Computed values

Rb4MoS4 [P-43m] was studied in DFT (r2SCAN), where its volume equals 33.1 Å³ per atom.

Within PET-OMAD-S+D3(BJ) (machine-learned potential), C3H5AuClN [P21/m] is found to have a volume of 11.4 Å³ per atom.

Within PET-OMat-S (machine-learned potential), AuMn4C2As [P-6m2] is found to have a volume of 11.7 Å³ per atom.

PtIr2Zr [P4/mmm] was studied in DFT-LDA, where its volume equals 15.1 Å³ per atom.

Within DFT (r2SCAN), VZr2HfN4 [Cm] (-1.5% [100] uniaxial strain) is found to have a volume of 11.2 Å³ per atom.

Sn2MgSrSe4 [Cmmm] ((100)-plane biaxial strain: -1.5%) was studied in DFT (PBEsol), where its volume equals 25.2 Å³ per atom.

ordered Sr0.5Ca1.5RuGa [Cm] was studied in DFT (r2SCAN), where its volume equals 29.8 Å³ per atom.

Within PET-OMat-S (machine-learned potential), Zr3O [R-3c] (+2.25% [11-20] uniaxial strain) is found to have a volume of 18.2 Å³ per atom. In experiments on unstrained Zr3O (R-3c), the volume is 17.83 Å³/atom (diffraction).

GaSb2Se [R3m] was studied in rev-vdW-DF2, where its volume equals 26.6 Å³ per atom.

NbCrSrBaO6 [F-43m] ((111)-layered antiferromagnetic order) was studied in GAM, where its volume equals 13.2 Å³ per atom.

GaAlP2 [P3m1] was studied in DFT-LDA, where its volume equals 20.1 Å³ per atom.

Within DFT (PBEsol), NiOsY2Ge4 [Amm2] is found to have a volume of 18.2 Å³ per atom.